Mo3O8Zn2 [P63mc, No. 186], Pb atom occupying a Zn lattice site (Pb_{Zn}) (6-fold site), 1 out of 4 by r2SCAN+rVV10 (remark: doubtful: this method may have relaxed the cell to another structure than the given one) => theoretical largest energy gap near the Fermi level 0.792 eV, theoretical energy of the lowest unoccupied state relative to the highest occupied state 0.792 eV; vs lab value: undoped Mo3O8Zn2 (polar hexagonal A2Mo3O8 (kamiokite type), P63mc): band gap 1.75 eV (single crystal, optical transmittance)
P3Sc4Te [P63/mmc, No. 194] by MS1 => electronic DOS in a window of about ±0.4 eV centered on the Fermi energy 0.260 states/eV per atom
AlAs8Ga6Ti [P1, No. 1], long dopant–dopant distance by DFT (PBEsol) => pair interaction energy (negative = attractive) -0.222 eV
CCrNW [P3m1, No. 156], P atom occupying a N lattice site (P_{N}), 1 out of 9 by rMS-RPBEl => electronic DOS in a window of about ±0.4 eV centered on the Fermi energy 0.504 states/eV per atom